DFT results

Calculations on GaAl4P2As3 (I-4m2, No. 119) with GGA-PBEsol yield a softest optical mode frequency at q = 0 (negative if unstable) of 71.71 cm⁻¹, an average high-frequency dielectric constant of 9.524 and a n_avg (long-wavelength limit, mean over directions) of 3.086.

Calculations on Hf4AsPTe4 (C2/m, No. 12) with rVV10 yield a volume of 26.0 Å^3/atom.

With GGA-PBEsol, we obtain for MgCu3In2 (P-3m1, No. 164) a ρ × λ parallel to the c axis of 10.35 10⁻¹⁶ Ω m².

Calculations on 3R-NbS2 with PBEsol+DMFT yield a largest lasting magnetic moment of any d shell in the paramagnetic regime of 0.252 μ_B, a largest equal-time local magnetic moment of any d shell of 1.690 μ_B and a quasiparticle mass enhancement of 1.176.

Calculations on InGa2AlSb4 (P-42m, No. 111) ((001) plane strained biaxially by -1%) with r²SCAN yield a volume of 30.2 Å^3/atom.

Calculations on NaSbS3 (Cmc21) with DFT-LDA yield a volume of 21.4 Å^3/atom.

With DFT-LDA, we obtain for Mo3PtSe8 (R-3, No. 148) (remark: doubtful: it includes the strain energy of another functional's geometry) a heat of formation of -0.23 eV/atom.

Calculations on InGaSc4N6 (Cm) with r²SCAN (remark: doubtful) yield a CBM effective mass of 0.35 m0.

With GGA-PBEsol, we obtain for ZrIr2Li (P4/mmm) a single-crystal elastic constant C33 of 232.8 GPa, a single-crystal elastic constant C44 of 88.63 GPa, an unscreened plasma energy averaged over polarisation directions of 5.412 eV, an unscreened plasma energy in the basal plane of 5.919 eV, a bare c-axis plasma frequency ωp,c of 4.221 eV and a bulk resistivity × MFP, directional mean of 10.16 10⁻¹⁶ Ω m².

Calculations on KAgF6 (R-3m, No. 166) with DFT-LDA (remark: doubtful) yield a CBM effective mass of 2.30 m0.

Calculations on InGaAl2N4 (C2/m) with r²SCAN (remark: without LO-TO splitting) yield a highest-frequency Γ mode without LO–TO splitting of 708 cm⁻¹.

Calculations on HfTiZnGa (I-4m2) with r2SCAN+SOC yield a mean density of states in a window of roughly ±0.2 eV centred on EF of 0.732 states/eV per atom and an average vF of 3.441 10⁵ m/s.

With HSE, we obtain for Ag2ZnAsS4 (I-42m, No. 121) (cell parameters taken from Cu2ZnAsS4) a mean density of states in a window of roughly ±0.2 eV centred on EF of 0.248 states/eV per atom.

With MS-PBEl, we obtain for Ba4PTe2I (I4/mmm, No. 139) a CBM effective mass of 0.40 m0.

With r²SCAN, we obtain for La2Tl2SSe3 (P3m1) a volume of 31.7 Å^3/atom.

Calculations on Al2BP2As (P3m1, No. 156) ((0001) plane strained biaxially by +0.5%) with DFT-LDA yield a total energy per atom referenced to zero strain of 0.547 meV per atom and a ⟨σ∥⟩ (tension positive) of 0.995 GPa.

Calculations on NaBO2 (I-42d, No. 122) with MACE-MPA-0 (machine-learned potential) yield a shear modulus (VRH average) of 93.19 GPa, an E_VRH of 232.5 GPa, a single-crystal elastic constant C11 of 313.3 GPa, a single-crystal elastic constant C12 of 64.25 GPa, a single-crystal elastic constant C13 of 108.1 GPa and a single-crystal elastic constant C33 of 204.6 GPa.

Calculations on Ir3Zn (Cmmm) with r²SCAN yield an EPC constant λ of 0.630 and a mean free path of electrons at 300 K of 4.235 nm.

Calculations on MgCdSi2As4 (I-4) (+2.4% uniaxial strain along [110], other dimensions held) with PET-MAD-S 1.6 (machine-learned potential) yield a total energy per atom referenced to zero strain of 4.716 meV per atom and an axial stress under uniaxial loading (tensile positive) of 2.562 GPa.

With optPBE-vdW, we obtain for YInGaAlSb4 (Pm, No. 6) a heat of formation of -0.22 eV/atom.

With DFT-LDA, we obtain for CrB-type YGe (under +3.6% shear between [010] and [100]) a softest optical mode frequency at q = 0 (negative if unstable) of 108.6 cm⁻¹.

Measurements on unstrained Ag3Sn (Pmmn) find a volume of 18.49 Å³/atom (diffraction). Calculations on epsilon-Ag3Sn (Pmmn, No. 59) (-1.5% axial strain in the [010] direction) with TM yield a volume of 18.1 Å^3/atom.

With DD-RSH-CAM, we obtain for Ga2AlP3 (C222, No. 21) a theoretical Eg^dir of 2.362 eV.

With GGA-PBEsol, we obtain for LaCuOTe (P4/nmm) a heat of formation of -1.94 eV/atom.